Calculated properties

DFT-r2SCAN predicts that the Ti-Ag compound TiAg8 in I4/mmm, tetragonal has a volume of 17 Å³/atom.
LDA (VWN) gives CdSnBi2 in Fm-3m a density of states within about 0.2 eV of the Fermi energy of 0.591 states/eV per atom and an average Fermi velocity of 8.413 10⁵ m/s.
r2SCAN+rVV10 gives the La-Pd-Ga compound LaPd4Ga in Cmmm, orthorhombic a density of states within about 0.2 eV of the Fermi energy of 0.294 states/eV per atom.
DFT-HSE06 gives cadmium tin selenide (CdSn4Se5) in I4/mmm, tetragonal a ΔHf of -0.4 eV atom⁻¹.
DFT-HSE06 predicts that UPt2Sn in P63/mmc (+0.8% biaxial strain in the (0001) plane) (remark: doubtful) has an energy difference ΔE with respect to the unstrained lattice of 0.752 meV atom⁻¹ and a mean in-plane normal stress in the tension-positive convention of 1.034 GPa.
r2SCAN+rVV10 gives niobium molybdenum telluride (NbMoTe4) in Amm2, orthorhombic a volume of 26 Å³/atom.
PBE0 gives Sc3CuSiSe7 in P6_3, hexagonal a calculated energy gap of 2.9 eV.
r2SCAN-L gives titanium tin phosphide (Ti2SnP) in P6_3/mmc, hexagonal a calculated energy gap of 0.0 eV.
HLE16 predicts that N in C2/m, monoclinic has a calculated smallest direct gap of 8.044 eV. Experiment gives N2 (Pa-3) an optical gap of 8.5 eV (film, 6 K, VUV absorption).
DFT-HSE06 predicts that the Ag-In-Sn compound Ag8InSn2 in C2/m, monoclinic has a ΔHf of 0.0 eV atom⁻¹.
DFT-r2SCAN gives the Mo-Fe-Ga compound MoFeGa in Imm2, orthorhombic (up-up-down magnetic order) (remark: doubtful: it relaxed to a cell whose proportions differ from the given one's by over 8%) a density of states within about 0.4 eV of the Fermi energy of 0.580 states/eV per atom, a degree of spin polarisation around EF of -3.50 %, a largest local magnetic moment (spin contribution) of 2.235 μB and a ΔE vs. the FM-start solution of -75.19 meV per Fe atom.
PET-OMAD-S (machine-learned potential) predicts that strontium gold arsenide (SrAuAs) in P-6m2, hexagonal has a volume of 24 Å³/atom.
HSE06+D3 predicts that BSe in Fmm2, orthorhombic has a calculated energy gap of 2.9 eV.
AM05 predicts that BaCaAl4Se4Te4 in C222, orthorhombic (under uniaxial strain of +0.75% in the [010] direction) has a calculated energy gap of 2.3 eV.
DFT-HSE06 gives niobium silicide (Nb3Si2) in P4/mbm, tetragonal a volume of 16 Å³/atom.
DFT-r2SCAN predicts that MnGe4Te5 in I4, tetragonal (remark: not the ground state) has a lowest zone-centre optic mode frequency (negative when imaginary) of -40.31 cm^-1.
DFT-HSE06 predicts that scandium zirconium nitride (Sc4ZrN5) in I4/m, tetragonal has a volume of 11 Å³/atom.
rSCAN predicts that rubidium copper gallium fluoride (RbCuGaF6) in P312, trigonal (remark: doubtful: it includes the strain energy of another functional's geometry) has a ΔHf of -2.6 eV atom⁻¹.
MS1 gives the Pt-Au-Al compound Pt2AuAl in P4/mmm, tetragonal (remark: doubtful) an average Fermi velocity of 9.885 10⁵ m/s.
DD-RSH-CAM predicts that magnesium lanthanum oxide (MgLa2O4) in Cmce, orthorhombic has a calculated smallest direct gap of 5.877 eV.
OFR2 gives the La-Ru-Ga compound LaRu2Ga in Cmcm, orthorhombic a density of states within about 0.2 eV of the Fermi energy of 0.780 states/eV per atom.
HISS gives KHCl2 in R-3m, rhombohedral a CBM effective mass of 0.53 m_0.
DFT-HSE06 predicts that Zn3Se2Te in I-4m2, tetragonal (under uniaxial strain of +3% in the [100] direction) has a calculated energy gap of 1.9 eV.
HSE12 gives LaYRe2CSi2 in Cm a density of states within about 0.2 eV of the Fermi energy of 0.388 states/eV per atom.